First-principles data

compound	symmetry	system	method	remark	result	observed
PdPtGeSi	Pm, #6	-	SCAN	-	DOS near E$_F$ (about ±0.2 eV) 0.239 states/eV per atom	-
AsAl$_3$N$_4$	P$\bar{4}$3m, #215	-	DFT-LDA	-	DOS near E$_F$ (about ±0.2 eV) 0.245 states/eV per atom	-
Ru	Fm-3m	-	r²SCAN	-	DOS near E$_F$ (about ±0.2 eV) 1.040 states/eV per atom; average Fermi velocity 7.088 10⁵ m/s; VRH shear modulus G 194.8 GPa; polycrystalline Young's modulus (Hill) 488.7 GPa; elastic tensor component C$_{11}$ 502.2 GPa; elastic tensor component C$_{12}$ 246.4 GPa	Ru (P63/mmc): shear modulus = 191.1 GPa (single crystal, Hill average of measured single-crystal constants); Ru (hcp, P63/mmc): Young's modulus = 414 GPa (293 K, static)
InGeSbTe$_4$	I$\bar{4}$m2, #119	-	GGA-PBEsol	-	DOS near E$_F$ (about ±0.2 eV) 0.389 states/eV per atom	-
NbW$_2$S$_6$	-	2D form, uniaxial Δa/a$_0$ = +2.4%, with a the shortest lattice vector	DFT-LDA	-	DOS near E$_F$ (about ±0.2 eV) 0.314 states/eV per atom; elastic strain energy 6.300 meV/atom; 2D uniaxial stress σ (positive in tension) 2.951 N/m	-
iron(II) selenide (FeSe)	P4/nmm, #129	-	DFT-LDA	doubtful	DOS near E$_F$ (about ±0.2 eV) 0.755 states/eV per atom; average Fermi velocity 2.518 10⁵ m/s	-
Ag$_3$Cu$_3$Al$_2$	Pm, #6	-	DFT-LDA	-	DOS near E$_F$ (about ±0.2 eV) 0.265 states/eV per atom	-
TiNiCuZn	P4mm	-	GGA-PBE	-	DOS near E$_F$ (about ±0.2 eV) 0.744 states/eV per atom; average Fermi velocity 3.045 10⁵ m/s	-
L10 iron platinum	-	-	LDA (VWN)	-	DOS near E$_F$ (about ±0.2 eV) 0.680 states/eV per atom; DOS spin polarization near E$_F$ -30.46 %; highest spin magnetic moment among all atomic sites 2.777 μ_B	ordered moment = 2.8 μB (for Fe, by neutron diffraction, on a bulk sample)
PdPb2	I4/mcm	+3% biaxial strain in the (001) plane	DFT-LDA	-	DOS near E$_F$ (about ±0.2 eV) 0.540 states/eV per atom	-
GeSn4C	Cm	-	MS2	-	DOS near E$_F$ (about ±0.2 eV) 0.136 states/eV per atom	-
Pd$_3$AgAuIn	P3m1, #156	keeping the Pd$_3$AgCuIn lattice	GGA-PBE	-	DOS near E$_F$ (about ±0.2 eV) 0.357 states/eV per atom	-
AuAgPdSn	P3m1, #156	keeping the AuCuPdSn lattice	GGA-PBEsol	-	DOS near E$_F$ (about ±0.2 eV) 0.384 states/eV per atom; average Fermi velocity 8.039 10⁵ m/s	-
Co$_2$Ni$_2$SiGe$_3$	Pm, #6	+1.6% biaxial strain in (001), no Poisson relaxation	r²SCAN	-	DOS near E$_F$ (about ±0.2 eV) 0.343 states/eV per atom	-
Rb$_2$AgTiF$_6$	Fm$\bar{3}$m, #225	-	r2SCAN+rVV10	doubtful: the average over energy may be far from the value at the Fermi level itself, and can even change the other way	DOS near E$_F$ (about ±0.2 eV) 0.768 states/eV per atom	-
ordered W$_{0.5}$Mo$_{0.5}$N	P3m1, #156	-	WC	-	DOS near E$_F$ (about ±0.2 eV) 0.644 states/eV per atom	-
ordered Zr$_{0.75}$Ti$_{0.25}$Si	Pm, #6	-	TPSS	-	DOS near E$_F$ (about ±0.2 eV) 0.285 states/eV per atom	-
ordered Zr$_{0.6}$Ti$_{0.4}$N	C2/m, #12	under biaxial strain of -1.5% in the (100) plane	rev-vdW-DF2	-	DOS near E$_F$ (about ±0.2 eV) 0.393 states/eV per atom	-
Cu$_2$MgSiO$_4$	P$\bar{3}$m1, #164	at 3 GPa	DFT-LDA	doubtful	DOS near E$_F$ (about ±0.2 eV) 0.288 states/eV per atom	-
rocksalt lanthanum monoselenide	Fm$\bar{3}$m, #225	-	MS2	-	DOS near E$_F$ (about ±0.2 eV) 0.593 states/eV per atom; average Fermi velocity 7.001 10⁵ m/s	-
LaBiFe$_2$O$_6$	R32, #155	-	GGA-PBE	-	DOS near E$_F$ (about ±0.2 eV) 0.497 states/eV per atom; DOS spin polarization near E$_F$ -55.98 %; highest spin magnetic moment among all atomic sites 3.003 μ_B	-
WTi$_3$CN$_3$	P3m1, #156	uniaxial strain ε = +1.5% along [11$\bar{2}$0]	PW91	-	DOS near E$_F$ (about ±0.2 eV) 0.681 states/eV per atom	-
MnCoPdCu	Pmm2, #25	-	DFT-LDA	-	DOS near E$_F$ (about ±0.2 eV) 0.958 states/eV per atom; average Fermi velocity 2.557 10⁵ m/s; DOS spin polarization near E$_F$ -58.09 %; highest spin magnetic moment among all atomic sites 3.335 μ_B	-
cubic perovskite BaNbO$_3$	-	under biaxial strain of -3% in the (001) plane	TPSS	-	DOS near E$_F$ (about ±0.2 eV) 0.228 states/eV per atom	-